Simulation summary

Ga4Al4TeSe7 (P3m1) by DD-r2SCANH => calculated lowest direct bandgap 2.214 eV
In2AlP2As (P3m1) by GFN1-xTB (tight binding) => second-order elastic constant C44 18.87 GPa, Hill-averaged Poisson ratio 0.340, Vickers hardness (empirical model) 3.379 GPa, v_L (polycrystal) 4.579 km/s, speed of sound (shear waves, polycrystal) 2.256 km/s, Debye temperature from elastic constants 258.7 K
Cd2Zn4SSe5 (Cm) by r²SCAN => formation enthalpy -0.82 eV per atom
SrCuCl4 (I4/mcm) by r²SCAN => formation enthalpy -1.74 eV per atom
RaPtCl6 (R-3m), -0.75% biaxial strain in the (0001) plane by PET-MAD-S 1.6 (machine-learned potential) => cell volume per atom 27.0 Å³/atom
KGeVCl6 (C2), spins parallel by GGA-PBEsol => maximum atom-resolved spin moment 1.941 μ_B
Sc4CoGa3 (Pmm2) by PET-OMat-S (machine-learned potential) (remark: without LO-TO splitting) => highest-frequency Γ mode without LO–TO splitting 266 cm-1
MgSbS2I (C2/m) by PBEsol+D3 => conduction-band effective mass 0.36 m_e
Sr3Zn3SeTeS4 (C2) by PET-MAD-S 1.6 (machine-learned potential) => formation enthalpy -1.48 eV per atom
W5Se8Te2 (P3m1) by rMS-RPBEl (remark: doubtful: it includes the strain energy of another functional's geometry) => formation enthalpy -0.11 eV per atom
Rh4Sb4SeS3 (R3) by SevenNet-0 (machine-learned potential) => second-order elastic constant C44 31.41 GPa, Hill-averaged Poisson ratio 0.382, v_L (polycrystal) 4.435 km/s, speed of sound (shear waves, polycrystal) 1.941 km/s, Debye temperature from elastic constants 243.2 K
SnS2 (Fd-3m) by HSE => calculated E_gap 2.17 eV [experiment: SnS2 (P-3m1): band gap 2.21 eV (single crystal, grown by chemical vapor transport)]
Sr2Lu2O5 (P4/mmm) by DFT-LDA => conduction-band effective mass 0.35 m_e
Pd3Se4 (C2/m), -1% uniaxial strain along [100] by HSE => density of electronic states g(E) within roughly 0.2 eV on either side of the Fermi level 0.343 states/eV per atom
TiNbSi2As2 (P4mm) by HSE => bulk modulus K 157 GPa
NbPt3 (P21/m), at 15 GPa by r²SCAN => cell volume per atom 14.9 Å³/atom [experiment: NbPt3 (P21/m) at ambient pressure: volume 15.35 Å³/atom (diffraction)]
MoFeB2 (Pnma) by r²SCAN => cell volume per atom 9.2 Å³/atom
HfCr3N2 (P4mm) by optB86b-vdW (remark: doubtful) => density of electronic states g(E) within roughly 0.2 eV on either side of the Fermi level 0.439 states/eV per atom, spin polarisation of the electronic states near the Fermi level -24.07 %, maximum atom-resolved spin moment 2.496 μ_B
Pt2In (P63/mmc), +2% biaxial strain in the (0001) plane by r²SCAN => unit-cell parameter a 4.639 Å, unit cell dimension c 5.594 Å, mass density 16.09 g/cc, mean nearest-neighbour (NN) spacing 2.718 Å, shortest Pt–neighbor distance in the first coordination shell 2.678 Å, longest Pt bond length in the first coordination shell 3.021 Å
Li2MgSi (F-43m) by r²SCAN => cell volume per atom 15.9 Å³/atom
PtCu3 (Pmm2), -1% uniaxial strain along [010] by r²SCAN => density of electronic states g(E) within roughly 0.2 eV on either side of the Fermi level 0.315 states/eV per atom, mean Fermi velocity ⟨v_F⟩ 6.634 10⁵ m/s, strain-induced change in total energy 1.044 meV per atom, uniaxial stress σ (positive in tension) -2.399 GPa
Ni2AgSn (Ama2), at 8 GPa by r²SCAN => unit-cell parameter a 4.348 Å, cell length b 9.552 Å, unit cell dimension c 5.329 Å, mass density 10.32 g/cc, mean nearest-neighbour (NN) spacing 2.564 Å, shortest Sn–neighbor distance in the first coordination shell 2.559 Å
Y3ScO6 (R3), +1.6% uniaxial strain along [0001] by HSE (remark: doubtful) => conduction-band effective mass 0.60 m_e
Ba2PrRuO6 (P4/mmm) by MACE-MPA-0 (machine-learned potential) => min. optical phonon freq. at Γ (imag. as negative) -316.9 cm-1